DFT results

1. trigonal ordered In₀.₅Ga₀.₅Se (P3m1), -0.75% isotropic strain within the (0001) plane: r²SCAN+D3(BJ) theoretical band-gap energy 1.11 eV
2. tetragonal Ba₂RuNbO₆ (P4/mmm): RPBE magnetic moment per atom 0.13 μB/atom
3. trigonal HfMoSe₃Te (P3m1), +1% isotropic strain within the (0001) plane: rev-vdW-DF2 mean atomic volume 23.8 Å³ per atom
4. monoclinic ordered Zr₀.₂₅Ti₀.₇₅Si (Pm), at 2 GPa: DFT-LDA mean atomic volume 14.8 Å³ per atom
5. rhombohedral Mn₂FeTe₃ (R3̄c), -1.5% isotropic strain within the (0001) plane: DFT (PBEsol) theoretical band-gap energy 0.00 eV
6. tetragonal LaFeGa₂O₆ (I4̄2m): DFT (PBEsol) mean atomic volume 10.8 Å³ per atom
7. orthorhombic TaNbO₅ (Pmm2): HSE06@PBE theoretical band-gap energy 3.93 eV
8. rhombohedral In₅Cl₉ (R3̄c), -1.2% isotropic strain within the (0001) plane: LAK effective mass of electrons 0.76 m_0
9. CsCl-type RbI (Pm-3m): r2SCAN meta-GGA formation energy per atom -1.84 eV atom⁻¹ [experiment: RbI (NaCl type, Fm-3m): formation enthalpy = -330.5 kJ/mol (298 K)]
10. trigonal TiS₂ (P3̄m1), under biaxial strain of +1.5% in the (0001) plane, other dimensions fixed: PBE+D3(BJ) (remark: without LO-TO splitting) highest Γ-point phonon frequency 368 cm^-1
11. monoclinic InSe (C2/m): PET-MAD-S 1.6+D3(BJ) (machine-learned potential) (remark: doubtful: it relaxed to a cell whose proportions differ from the given one's by over 8%) mean atomic volume 26.9 Å³ per atom
12. monoclinic ordered Sn₀.₅Si₀.₅O₂ (C2), [010] axis strained uniaxially by -0.75%: DFT (PBEsol) unit cell dimension a 5.262 angstrom, unit-cell edge length b 9.241 angstrom, unit-cell parameter c 8.930 angstrom, mass per unit volume 3.225 g cm⁻³, average nearest-neighbor distance ⟨d_NN⟩ 1.700 angstrom, shortest Sn–neighbor distance in the first coordination shell 1.917 angstrom
13. monoclinic ordered W₀.₆Mo₀.₄ (C2/m): PET-MAD-S 1.6 (machine-learned potential) mean atomic volume 15.9 Å³ per atom
14. orthorhombic Ca₂BiNbO₆ (Pmm2): rVV10 mass per unit volume 4.716 g cm⁻³, average nearest-neighbor distance ⟨d_NN⟩ 2.068 angstrom, unit cell dimension a 3.932 angstrom, unit-cell edge length b 7.841 angstrom, unit-cell parameter c 5.459 angstrom, Ca-site bond length averaged over the 6 nearest neighbours 2.516 angstrom
15. Cs₂O, two-dimensional (2D) nanosheet: DFT (PBE) electron affinity (EA) 1.15 eV
16. orthorhombic Nb₂O₅ (Pbam): DFT (PBE) theoretical band-gap energy 2.51 eV [experiment: Nb2O5 (phase not stated): band gap = 3.4 eV (n-type)]
17. tetragonal Ba₃TaTi₂O₉ (P4/mmm), [100] axis strained uniaxially by -4.5%: r2SCAN meta-GGA maximum spin magnetic moment on a single atom 0.365 μB
18. rutile-type NiF₂: DFT (PBEsol) (remark: doubtful) lowest zone-centre optic mode frequency (negative when imaginary) 99.31 cm^-1
19. CsCl-type CsI: DFT (PBEsol) (remark: without LO-TO splitting) highest Γ-point phonon frequency 59 cm^-1 [experiment: highest zone-centre phonon = 63.71 cm⁻¹ (measured phonon dispersion)]
20. trigonal BaCd₂P₂ (P3̄m1), under biaxial strain of +1.6% in the (0001) plane, other dimensions fixed: DFT (PBE) m_h* (harmonic average over directions) 0.154 m_0, ΔE vs. the undeformed cell 4.927 meV/atom, avg. in-plane stress (+ = tension) 1.859 GPa
21. orthorhombic Sn₃SSe₂ (Immm), using the Ge₃SSe₂ cell parameters: DFT (PBEsol) average nearest-neighbor distance ⟨d_NN⟩ 2.714 angstrom, Sn-site bond length averaged over the 6 nearest neighbours 2.745 angstrom
22. rock-salt LuSe (Fm3̄m): PET-OMat-S (machine-learned potential) formation energy per atom -1.58 eV atom⁻¹
23. monoclinic Si₂GeO₆ (C2): r2SCAN meta-GGA shortest Ge–neighbor distance in the first coordination shell 1.735 angstrom, longest Ge bond length in the first coordination shell 1.738 angstrom
24. rhombohedral ordered Cd₀.₅Zn₀.₅O (R3m): DFT (PBEsol) formation energy per atom -1.19 eV atom⁻¹
25. rhombohedral PbSnSSe (R3m), -0.8% isotropic strain within the (0001) plane: r²SCANh (remark: doubtful: the step to a band edge, which was taken from another method's bands, may not hold here) theoretical band-gap energy 0.00 eV
26. trigonal ordered Cd₀.₅Zn₀.₅Se (P3m1): DFT (PBEsol) elastic constant C13 38.65 GPa, elastic constant C33 105.8 GPa, elastic constant C44 16.82 GPa, Poisson's ratio (Voigt–Reuss–Hill average) 0.344, longitudinal sound speed in the polycrystalline material 3.870 km/s, polycrystalline shear wave velocity 1.887 km/s
27. orthorhombic FeCoB₂ (Pmn2₁): MS2 magnetic moment per atom 0.26 μB/atom
28. orthorhombic Fe₂Co₂PdNi₃ (Pmm2), +4.5% shear, axes [100] and [010]: PET-OMat-S (machine-learned potential) ΔE vs. the undeformed cell 9.153 meV/atom, tangential stress 5.634 GPa
29. orthorhombic TaSiCSn (Pmm2): DFT (PBEsol) (remark: doubtful: it includes the strain energy of another functional's geometry) formation energy per atom 0.53 eV atom⁻¹
30. TaNb5C6 (P-6): SCAN density of states within about 0.4 eV of the Fermi energy 0.484 states/eV per atom
31. trigonal ordered Si₀.₅Sn₀.₂₅Ge₀.₂₅ (P31m), -3% isotropic strain within the (0001) plane: r2SCAN meta-GGA mean atomic volume 22.9 Å³ per atom
32. AlInN2 (R-3m): DFT (PBEsol) Voigt–Reuss–Hill shear modulus 134.8 GPa, E_Hill 334.5 GPa, elastic constant C11 410.9 GPa, elastic constant C12 133.4 GPa, elastic constant C13 93.67 GPa